Computed values

formula	space group	case	measured	theory	result
Ca₂Ga₂O₅	Ima2	gap: G0W0	-	r2SCAN with the gap of G0W0 from r2SCAN, with independent particles	optical constant n of the film at a wavelength of 193 nm 2.12; optical constant k of the film at 193 nm 0.20
Ba(IO₃)₂	C2/c	-	-	r2SCAN+rVV10	computed smallest direct gap 4.11 eV
K₁₀Zn₄Ge₄Se₃S₁₄	I-4m2	-	-	HSE06 hybrid DFT	atomic volume 28 A^3/atom
CaSn₂O₅	Cmcm	-	-	r2SCAN meta-GGA	atomic volume 14 A^3/atom
Sc₂CuGa₈	P4/mmm	-	-	r2SCAN meta-GGA	D_calc 6.42 g/cc; E_compound − E_competing phases 18 meV per atom; cohesive energy 3.53 eV per atom; Fermi-level density of states 0.34 per eV per atom
ordered NaCuSe₀.₅S₀.₅	Pmmn	-	-	r2SCAN+rVV10 with independent particles and HSE06's gap, where absorption reaches 1 per μm	absorption onset (α = 1 μm⁻¹) 1.41 eV
CeZr₂GeO₈	I-42m	-	-	r2SCAN meta-GGA	total (electronic + ionic) dielectric constant 31
PtSnSe	Pca21	(010) surface	-	r2SCAN+rVV10	ionization potential 5.5 eV
ZnBe₃₁O₃₂	P3m1	temperature: 300	-	r2SCAN meta-GGA	r2SCAN BTE lattice thermal conductivity along c at room temperature 153.53 W/mK
TaNbMoB₆	P-6m2	-	-	r2SCAN meta-GGA	formation energy from the elements -0.6 eV per atom
Ca(OF2)2(PF6)2	P-1	-	-	r2SCAN+rVV10	D_calc 2.66 g/cc; E_compound − E_competing phases 63 meV per atom; cohesive energy 3.62 eV per atom
ZnGa₃Al₃	R3	-	-	DFT (PBEsol)	atomic volume 16 A^3/atom
Pd2AgSi3Sb2P6	I-42m	-	-	DFT (PBEsol)	formation energy from the elements -0.2 eV per atom
AlSi₄As	P3m1	-	-	r2SCAN+rVV10	atomic volume 21 A^3/atom
BN	P63mc	-	-	DD-r2SCANH	Eg^dir − Eg (DD-r2SCANH) 0.00 eV
ferroelectric LiNbO₃	-	-	optical gap 3.85 eV (optical absorption)	HSE06 hybrid DFT	computed band gap Eg 5.1 eV
Ir₄BeSi₂	Pnma	-	-	r2SCAN meta-GGA	net spin moment 0.0 μ_B/atom
ordered RbGa₀.₅Al₀.₅Sn₂	Cc	temperature: 300	-	derived from AMSET without the carriers' screening of phonons (r2SCAN's bands fitted to HSE06's, with spin-orbit coupling), and from the phonons' Boltzmann equation (r2SCAN)	figure of merit zT at 600 K and optimal hole doping, with κl scaled from its 300 K value 2.70
SrCu₁₀O₆	C2	-	-	r2SCAN+U	D_calc 5.72 g/cc; E_compound − E_competing phases 24 meV per atom
CaGe₂As₂	R-3m	-	-	HSE06 hybrid DFT	computed band gap Eg 0.0 eV
RbCu₃O₂	C2/m	temperature: 300	-	HSE06 hybrid DFT	BTE-predicted c-direction phonon thermal conductivity κph at room temperature in HSE06 1.10 W/mK
ordered BaSn₁.₅Ge₁.₅	P-6m2	-	-	r2SCAN meta-GGA	D_calc 5.91 g/cc; E_compound − E_competing phases 110 meV per atom; cohesive energy 3.59 eV per atom; Fermi-level density of states 0.31 per eV per atom
ordered Cs₁.₅K₀.₅ReN₃	Cmc2₁	-	-	r2SCAN meta-GGA	compression modulus 28 GPa
Sc₄SbSeBr₄	P3m1	-	-	r2SCAN meta-GGA	D_calc 4.37 g/cc; E_compound − E_competing phases 26 meV per atom; cohesive energy 4.30 eV per atom; Fermi-level density of states 0.38 per eV per atom
Ti₇B₁₀N₂	R-3m	-	-	r2SCAN meta-GGA	formation energy from the elements -1.2 eV per atom
BiInN₂	Pnma	-	-	r2SCAN+rVV10	modulus of elasticity in shear 45 GPa; Young modulus 109 GPa
RbSbS₂	Cc	-	-	r2SCAN+rVV10	D_calc 3.48 g/cc; E_compound − E_competing phases 45 meV per atom; cohesive energy 3.27 eV per atom
ZrSn₃O₈	P2/m	-	-	r2SCAN meta-GGA	high-frequency dielectric constant ε∞ (r2SCAN) 4.21
KInSb₄	Fdd2	-	-	r2SCAN meta-GGA	atomic volume 35 A^3/atom
Li₄CaC₁₈As	P3m1	-	-	r2SCAN meta-GGA	atomic volume 10 A^3/atom
GeSiTe3	P-31m	-	-	r2SCAN+rVV10	compression modulus 31 GPa
CuAu₃Ga₃AlTe₈	P-4	-	-	r2SCAN meta-GGA	net spin moment 0.0 μ_B/atom